DFT results

When MgSnO3 (space group P21/m) (+3% biaxial strain in the (001) plane) is calculated with MACE-MPA-0+D3(BJ) (machine-learned potential) (remark: without LO-TO splitting), the highest Γ-point phonon frequency is 685 1/cm.
We ran PET-MAD-S 1.6 (machine-learned potential) on AgHg$_2$InS$_4$ (space group I$\bar{4}$2m) (remark: without LO-TO splitting) and found that its highest Γ-point phonon frequency is 298 1/cm.
When SrLaAg$_2$Ga$_2$ (space group P$\bar{3}$m1) (+1.2% uniaxial deformation along [11$\bar{2}$0]) is calculated with r²SCAN (remark: doubtful: the k-mesh, or the interpolation on it, may be too coarse; without LO-TO splitting), the highest Γ-point phonon frequency is 155 1/cm.
When Ti$_6$Nb$_2$VZn$_3$ (space group Cmmm) (+2.4% biaxial strain parallel to (001), zero out-of-plane strain) is calculated with PET-OMat-S (machine-learned potential) (remark: without LO-TO splitting), the highest Γ-point phonon frequency is 225 1/cm.
We ran GGA-PBEsol on gurimite (barium orthovanadate) (P = 8 GPa) (remark: without LO-TO splitting) and found that its highest Γ-point phonon frequency is 892 1/cm.
We ran HSE on wurtzite indium monophosphide (uniaxial [11$\bar{2}$0] strain of -2.4%, laterally clamped) (remark: without LO-TO splitting) and found that its highest Γ-point phonon frequency is 345 1/cm. In experiments on unstrained InP (zinc blende, F-43m), the highest zone-centre phonon is 305 cm⁻¹ (single crystal, 300 K, Raman scattering).
We ran SevenNet-l3i5 (machine-learned potential) on Sr$_4$MgCdP$_2$As$_2$ (space group Pm) (remark: without LO-TO splitting) and found that its highest Γ-point phonon frequency is 286 1/cm.
When InGaPSb (space group Pmm2) (-1.5% uniaxial deformation along [100]) is calculated with CHGNet 0.3.0 (machine-learned potential) (remark: doubtful: it relaxed to a cell whose proportions differ from the given one's by over 8%; without LO-TO splitting), the highest Γ-point phonon frequency is 252 1/cm.
When β-platinic oxide (uniaxial [001] strain of -4.5%, laterally clamped) is calculated with HSE (remark: without LO-TO splitting), the highest Γ-point phonon frequency is 808 1/cm. In the lab, unstrained PtO2 (α, P-3m1) shows a highest zone-centre phonon of 560 cm⁻¹ (Eg, highest of Raman-active modes only, Raman scattering).
When CuGa$_3$P$_2$Se$_2$ (space group P$\bar{4}$m2) is calculated with MACE-MPA-0 (machine-learned potential) (remark: without LO-TO splitting), the highest Γ-point phonon frequency is 338 1/cm.
We ran r²SCAN on In$_3$Al$_2$N$_4$As (space group R3m) (-3% biaxial strain parallel to (10$\bar{1}$0), zero out-of-plane strain) (remark: without LO-TO splitting) and found that its highest Γ-point phonon frequency is 788 1/cm.
We ran PET-OMAD-S (machine-learned potential) on LaCoBN (space group P4/nmm) (remark: without LO-TO splitting) and found that its highest Γ-point phonon frequency is 950 1/cm.